Computed values

Cu2GeSTeSe [P21] | PBEsol (remark: without LO-TO splitting) | highest-frequency Γ mode without LO–TO splitting 310 cm-1
CuPN2 [I-42d], +1.5% uniaxial strain along [110] | r2SCAN | calculated band-gap energy 2.14 eV
Ti2CoPb [F-43m] | WC | volume per atom 16.1 Å³/atom
hexagonal SrCaOTe [P6_3mc, no. 186] | r2SCAN | orientationally averaged effective hole mass (harmonic average) 0.752 m₀
monoclinic Li2YLuSeS3 [Pm, no. 6] | AM05 | E_f -1.76 eV atom⁻¹
rhombohedral RbInC2O6 [R-3, no. 148] | PBEsol (remark: doubtful) | orientationally averaged effective hole mass (harmonic average) 3.531 m₀
HfNH [F-43m] | HSE06 | ρ 10.55 g/cm3 | mean nearest-neighbor separation 2.146 Å | cell length a 4.957 Å | ⟨dNN⟩ (Hf site, 8-fold coordination) 2.146 Å
cubic perovskite BaFeO3 | BLYP | volume per atom 13.0 Å³/atom [experiment: BaFeO3 (R3m): volume = 13.08 Å³/atom (293 K, diffraction)]
CuAlTe2 [I-42d], +3% biaxial strain in the (100) plane | r2SCAN+D3(BJ)-ATM | calculated Eg^dir 1.502 eV [experiment: unstrained CuAlTe2 (I-42d): band gap = 2.06 eV]
tetragonal In2AlPSb2 [I-4m2, no. 119] | PBEsol | lowest optical phonon frequency at Γ (imaginary shown as negative) 46.17 cm-1 | isotropic average of the lattice thermal conductivity tensor at 300 K 14.39 W/mK | lattice thermal conductivity perpendicular to the c axis at 300 K 16.30 W/mK | lattice thermal conductivity κL along c at 300 K 10.56 W/mK | average κL at 300 K (isotopically pure) 14.50 W/mK
tetragonal YScCu2O2Se2 [P4mm, no. 99] | SevenNet-0+D3(BJ) (machine-learned potential) | lowest optical phonon frequency at Γ (imaginary shown as negative) 48.66 cm-1
trigonal ZrW2Mo2C5 [P3m1, no. 156] | MACE-MPA-0 (machine-learned potential) | incompressibility 364 GPa
tetragonal BaSr3Ti4O12 [P4/mmm, no. 123] | HSE12s | calculated Eg^dir 3.816 eV [experiment: Ba0.25Sr0.75TiO3 (alloy, Pm-3m): band gap = 3.4 eV (film, UV-vis spectrophotometry)]
cubic Fr2LuAgBr6 [Fm-3m, no. 225], uniaxially strained by -1.5% along [110] | PBEsol | volume per atom 33.5 Å³/atom
monoclinic Cd2Mg4S5O [Cm, no. 8] | HSE06 (remark: doubtful: it includes the strain energy of another functional's geometry) | E_f -1.39 eV atom⁻¹
orthorhombic MgHg2Se2Te [Cmc2_1, no. 36] | LDA (remark: doubtful: it includes the strain energy of another functional's geometry) | E_f -0.47 eV atom⁻¹